First-principles data

According to DFT (r2SCAN), KC2N3 (P1) has a net magnetization of 0.0 μB/atom.
At the r2SCAN+U level, AgCoCl4 (P2/m) shows a volume of 24 Å³ per atom.
At the DFT (r2SCAN) level, RbBF4 (F-43m) shows a calculated band gap of 8.1 eV.
According to rev-vdW-DF2, YCl2F (P6_3/mmc) has an E_f of -3.1 eV/atom.
According to hybrid DFT (HSE06), NaB3O5 (C2) has a net magnetization of 0.0 μB/atom.
At the r2SCAN+rVV10 level, WB2PS3 (P-3m1) shows a volume of 15 Å³ per atom.
According to r2SCAN+rVV10, HfSCl (Pmmn) has a density of 6.29 g cm⁻³, an energy of cohesion of 5.60 eV/atom and a total density of states (TDOS) at E_F of 0.332 per eV per atom.
At the DFT (r2SCAN) level, zincblende CoN shows a density of 6.30 g cm⁻³, a decomposition energy ΔE_d (compound minus competing phases) of 119 meV atom⁻¹, an energy of cohesion of 4.65 eV/atom and a total density of states (TDOS) at E_F of 0.47 per eV per atom.
According to DFT (r2SCAN), YHf2O5F (Pc) has a volume of 12 Å³ per atom.
According to r2SCAN+U, TlCrCl3 (P3_121) has a volume of 25 Å³ per atom.
At the r2SCAN+rVV10 level, MnS (R-3m) shows a volume of 21 Å³ per atom. In experiments on MnS (F-43m), the volume is 21.95 Å³/atom (diffraction).
According to r2SCAN+rVV10, MgCu (Pm-3m) has a density of 4.86 g cm⁻³, a decomposition energy ΔE_d (compound minus competing phases) of 51 meV atom⁻¹, an energy of cohesion of 3.02 eV/atom and a total density of states (TDOS) at E_F of 0.28 per eV per atom.
According to DFT (PBE), LaYFe4 (F-43m) has a highest magnetic moment on any atom of 2.22 μ_B, a spontaneous magnetization of 0.89 T, an absolute spin polarisation at the Fermi level of 64 % and an E(lowest non-FM order) − E(FM) of 90 meV per magnetic atom.
According to DFT (PBE), half-Heusler LiMgSb (F-43m) has a volume of 25 Å³ per atom.
According to DFT (r2SCAN), BiScS3 (R3c) has an E_f of -1.3 eV/atom.
According to hybrid DFT (HSE06), Ba2ZnH6 (C2) has a calculated band gap of 3.5 eV.
At the r2SCAN+rVV10 level, K2MnSe2 (Ibam) shows a net magnetization of 0.0 μB/atom.
According to r2SCAN+rVV10, Cu3Se2S6 (R-3) has an E_f of -0.1 eV/atom.
According to hybrid DFT (HSE06), IrF6 (R-3) has a calculated minimum direct band gap of 3.18 eV and a density of 3.73 g cm⁻³. Measurements on IrF6 (phase not stated) find a density of 4.82 g/cm³.
According to rev-vdW-DF2, KTl2AuO2 (Pnnm) has a vacuum level offset ΔE_vac between the two sides of an isolated layer of 0.00 eV.
According to r2SCANh, M'-LuTaO4 has a calculated minimum direct band gap of 5.91 eV, a calculated band gap with SOC of 5.51 eV, a density of 9.81 g cm⁻³ and a decomposition energy ΔE_d (compound minus competing phases) of -65 meV atom⁻¹. In experiments on LuTaO4 (phase not stated), the density is 9.75 g/cm³.
At the DFT (r2SCAN) level, ScMn2Si2 (I4/mmm) shows a volume of 15 Å³ per atom.
At the r2SCANh level, orthorhombic perovskite SrSnO3 (Pnma) shows a volume of 13 Å³ per atom. In the lab, SrSnO3 (Pnma) shows a volume of 13.13 Å³/atom (diffraction).
At the r2SCAN+rVV10 level, Sr2MnOsO6 (I4/m) shows an E_f of -2.4 eV/atom.
At the r2SCAN+rVV10 level, HfBCl (P-3m1) shows a volume of 15 Å³ per atom.
At the r2SCAN+U level, MnMo2O7 (P63/m) shows a net magnetization of 0.0 μB/atom.
At the r2SCANh level, SrCa2Bi2 (P-3m1) shows a net magnetization of 0.0 μB/atom.
At the DD-r2SCANH with spin-orbit coupling level, CuGaSnSe4 (I-4) shows a calculated band gap of 1.3 eV. In the lab, CuGaSnSe4 (tetragonal) shows a band gap of 1.42 eV.
At the DFT (r2SCAN) level, LiAl(AsO4)F (P-1) shows a density of 3.82 g cm⁻³, a decomposition energy ΔE_d (compound minus competing phases) of -30 meV atom⁻¹ and an energy of cohesion of 5.00 eV/atom.
At the PBEsol+DMFT at 600 K level, NaMn3O4 (Pm-3m) (double counting: following, kelvin: 600) shows a relative DMFT spectral weight of the magnetic ions at the poorer gap edge (taken as 0 for no gap or a gap set by a wide band) of 0.0 % and a DMFT lasting moment m averaged over the Mn sites of 4.6 μ_B.
At the r2SCAN+U level, KCu2MnO6 (Cmcm) shows a volume of 14 Å³ per atom.
According to DFT (PBE), Cr8NiZn (P4mm) (no spin) has a G-modulus of 89 GPa and a Young's modulus of 235 GPa.